Q: What does r2SCAN+rVV10 give for orthorhombic OF2 (Aea2) (spin-restricted)?
A: The volume is 13.9 Å³/atom.

Q: What does HSE give for tetragonal francium lanthanum oxide (FrLaO2) (I-42d)?
A: The volume is 27.4 Å³/atom.

Q: What does r2SCAN+rVV10 give for Be4O(SO4)3 (F-43c)?
A: The volume is 14.5 Å³/atom.

Task: estimate the r²SCAN result for hexagonal intermetallic Ba3CuAg (P-6m2).
Answer: volume 45.0 Å³/atom

Task: estimate the r2SCAN+U+rVV10 result for Cs2PbVBr6 (Fm-3m).
Answer: volume 34.8 Å³/atom

Task: estimate the r²SCAN result for cubic intermetallic CoCuAl2 (Fm-3m).
Answer: volume 12.2 Å³/atom

Task: estimate the r²SCAN result for Rb2TlSn3F9 (Amm2).
Answer: volume 21.9 Å³/atom

Task: estimate the r²SCAN result for cubic intermetallic NaCaAl4 (F-43m).
Answer: volume 20.8 Å³/atom

Q: What does r²SCAN give for Mg2CdIn (Fm-3m)?
A: The volume is 21.8 Å³/atom.

Task: estimate the HSE result for tetragonal potassium thallium fluoride (K3TlF4) (I4/mmm).
Answer: volume 20.3 Å³/atom

Task: estimate the GGA-PBEsol result for orthorhombic intermetallic La2Pt (Pnma).
Answer: volume 27.5 Å³/atom

Q: What does r2SCAN+D4 give for β-ZrNI?
A: The volume is 21.3 Å³/atom.

Task: estimate the r²SCAN result for Ac3Al2S7 (P63).
Answer: volume 25.2 Å³/atom

Q: What does rVV10 give for trigonal tin antimonide (SnSb) (P-3m1)?
A: The volume is 31.7 Å³/atom.
In experiments on SnSb (Fm-3m), the volume is 28.79 Å³/atom (diffraction).

Q: What does r²SCAN give for tetragonal intermetallic NaRa7Pt (I4mm)?
A: The volume is 62.9 Å³/atom.

Task: estimate the HSE result for triclinic lithium tungsten oxide (Li4WO5) (P-1).
Answer: volume 8.9 Å³/atom

Q: What does r²SCAN give for tetragonal thallium copper selenide (TlCu4Se3) (P4/mmm)?
A: The volume is 19.4 Å³/atom.

Task: estimate the r²SCAN result for monoclinic MgBaB2O5 (C2).
Answer: volume 13.1 Å³/atom

Task: estimate the r2SCAN+rVV10 result for tetragonal intermetallic PdHg2 (I4/mmm).
Answer: volume 19.0 Å³/atom

Task: estimate the r²SCAN result for hexagonal KGeAs (P63mc).
Answer: volume 27.2 Å³/atom

Task: estimate the r2SCAN+D4 result for GaOF (Pna21).
Answer: volume 10.0 Å³/atom

Task: estimate the GGA-PBEsol result for rhombohedral Li2Ge4Sb3 (R-3m).
Answer: volume 20.8 Å³/atom

Task: estimate the r2SCAN+rVV10 result for LuRh (Pm-3m).
Answer: volume 18.3 Å³/atom
As measured, it has a volume of 18.50 Å³/atom (diffraction).

Q: What does r²SCAN give for cubic intermetallic Mo3Ru (Pm-3n)?
A: The volume is 15.2 Å³/atom.